Calculations on NaCeP2Se6 in P21/c, No. 14 with PBE+D3 yield a unit-cell parameter a of 11.966 Å, a unit cell dimension b of 7.608 Å, a unit-cell parameter c of 11.570 Å and a crystallographic angle β of 111.64 deg.
Measurements on BaDy2CuO5 (Pnma) find a = 12.248, b = 5.66, c = 7.173 Å (diffraction, on the paper's own axes). With LDA, we obtain for green phase BaDy2CuO5 a unit-cell parameter a of 11.951 Å, a unit cell dimension b of 5.561 Å and a unit-cell parameter c of 7.003 Å.
Experiment gives InSb2S4Cl (C2/m) a = 19.877, b = 3.852, c = 11.484 Å (293 K, X-ray diffraction, on the paper's own axes). With r²SCAN+rVV10, we obtain for InSb2S4Cl in C2/m, No. 12 a unit-cell parameter a of 19.934 Å, a unit cell dimension b of 3.849 Å, a unit-cell parameter c of 11.530 Å and a crystallographic angle β of 118.35 deg.
Calculations on CoFe2O4 in Imma with PBE+D3 (remark: D3 may have made this false) yield a unit-cell parameter a of 5.904 Å, a unit cell dimension b of 5.804 Å and a unit-cell parameter c of 8.324 Å.
In the lab, MgSiP2 (I-42d) shows a = 5.718 Å (chalcopyrite, 298 K). Calculations on chalcopyrite magnesium silicon diphosphide in I-42d, No. 122 with PBE yield a unit-cell parameter a of 5.752 Å and a unit-cell parameter c of 10.248 Å.
Experimentally, SrBi2O6 (P-31m) has a = 5.541, c = 5.34 Å (diffraction). Calculations on SrBi2O6 in P-31m, No. 162 with vdW-DF2 yield a unit-cell parameter a of 5.778 Å and a unit-cell parameter c of 5.405 Å.
When LuN (Fm-3m) is measured, a = 4.76 Å (NaCl type). With vdW-DF2, we obtain for LuN in Fm-3m a unit-cell parameter a of 4.855 Å.
Experimentally, HgGa2Se4 (I-4) has a = 5.715, c = 10.78 Å (defect chalcopyrite, 298 K). With HSEsol, we obtain for defect chalcopyrite HgGa2Se4 in I-4 a unit-cell parameter a of 5.725 Å and a unit-cell parameter c of 10.756 Å.